Calculated properties

PET-OMat-S (machine-learned potential) run on InGaAsBi (Pmm2) (remark: without LO-TO splitting) finished: highest-frequency Γ mode without LO–TO splitting = 196 1/cm
r2SCAN run on TiTaGe2Si2 (F222), uniaxial strain ε = -1.5% along [100] finished: cell volume per atom = 14.9 Å^3/atom
LDA run on BaZnFeH6 (F-43m) (remark: doubtful) finished: hole effective mass m_h* harmonically averaged over directions = 5.435 mₑ
PBE run on ZrGeO4 (Cmmm) (remark: without LO-TO splitting) finished: highest-frequency Γ mode without LO–TO splitting = 756 1/cm [experiment: ZrGeO4 (I41/a): highest zone-centre phonon 802 cm⁻¹ (powder, Raman spectroscopy)]
revPBE run on RuV2NbO8 (Cmmm) finished: near-Fermi-level density of states (DOS, window half-width ≈ 0.4 eV) = 0.344 states/eV per atom, spin polarisation near the Fermi level = 27.71 %, largest local magnetic moment (spin contribution) = 0.612 μ_B
revPBE run on MnAu2 (I4/mmm), +1.5% biaxial strain in the (001) plane finished: calculated E_gap = 0.00 eV
PBE run on NiZnInSb (P3m1), ε_biax = +1.5% in the (0001) plane finished: cell volume per atom = 20.2 Å^3/atom
GFN1-xTB (tight binding) run on In2PAs (P-4m2), ε_biax = +1% in the (100) plane finished: cell volume per atom = 27.5 Å^3/atom
SevenNet-l3i5 (machine-learned potential) run on AlBP2 (R3m) finished: elastic constant C44 = 53.42 GPa, ν (Hill average) = 0.288, Vickers hardness H_V from an empirical formula = 7.512 GPa, speed of sound (longitudinal, polycrystalline) = 7.928 km/s, S-wave velocity of the polycrystalline material = 4.323 km/s, elastic-constant Debye temperature T_D = 575.1 K
r2SCAN run on AuSbS2 (C2/c) (remark: doubtful: it includes the strain energy of another functional's geometry) finished: ΔH_f = -0.21 eV atom⁻¹
PBEsol run on CdHgTe2 (P3m1), uniaxial strain ε = +1% along [11-20] finished: calculated E_gap = 0.00 eV
PBE+D3(BJ) run on In8Te2Se3S3 (Pm), +0.5% biaxial strain in the (001) plane finished: electron effective mass = 0.09 mₑ
non-SCC DFTB (tight binding) run on 4H-silicon carbide, ε_biax = +1.2% in the (0001) plane (remark: without LO-TO splitting) finished: highest-frequency Γ mode without LO–TO splitting = 780 1/cm [experiment: unstrained SiC (3C (zinc blende), F-43m): highest zone-centre phonon 797.5 cm⁻¹ (292 K, FTIR reflectance)]
PBEsol run on NiCuAl2 (P4/mmm) finished: elastic constant C13 = 131.0 GPa, elastic constant C33 = 190.1 GPa, elastic constant C44 = 117.6 GPa, ν (Hill average) = 0.301, speed of sound (longitudinal, polycrystalline) = 6.406 km/s, S-wave velocity of the polycrystalline material = 3.418 km/s
PBE+U run on RbCoInF6 (Imma) finished: length of lattice vector a = 7.497 Å, unit cell dimension b = 7.856 Å, cell parameter along the c axis = 10.97 Å
r2SCAN run on Mg4Mn6O13 (I-43m) finished: net spin moment = 1.04 μB/atom
PBEsol run on CoNiGeSi (Pmm2) finished: ΔH_f = -0.37 eV atom⁻¹
SevenNet-l3i5 (machine-learned potential) run on Cd5S4Se (R3m) finished: cell volume per atom = 26.9 Å^3/atom
PBE+D3(BJ) run on gallium nitride, ε_biax = -1.5% in the (11-20) plane finished: energy difference ΔE with respect to the unstrained lattice = 6.419 meV per atom, average of the two in-plane principal stresses (tension taken as positive) = -5.666 GPa
PBEsol run on Sc6FeSb2 (P-62m), -2% biaxial strain in the (0001) plane finished: length of lattice vector a = 7.410 Å, cell parameter along the c axis = 3.914 Å, density ρ = 5.078 g/cm^3, nearest-neighbor distance averaged over all atoms = 2.772 Å, minimum distance from Fe to its nearest neighbors = 2.601 Å, longest Fe–neighbour distance in the first coordination sphere = 2.601 Å [experiment: unstrained Sc6FeSb2 (P-62m): a = 7.587, c = 3.937 Å (diffraction)]
GW (G0W0@PBE) run on SiGe (P3m1), under 4 GPa pressure finished: calculated E_g (direct) = 1.264 eV
r2SCAN run on cubic lithium bismuthide, -2.25% strain along the [111] axis, no transverse cell relaxation finished: calculated E_gap = 0.69 eV [experiment: unstrained Li3Bi (Fm-3m): band gap 0.7 eV (thermal gap)]
PW91 run on Nb2AlC MAX phase finished: near-Fermi-level density of states (DOS, window half-width ≈ 0.2 eV) = 0.398 states/eV per atom
MACE-MPA-0 (machine-learned potential) run on SrSn2Si2 (P-3m1) finished: elastic constant C44 = 24.57 GPa, ν (Hill average) = 0.401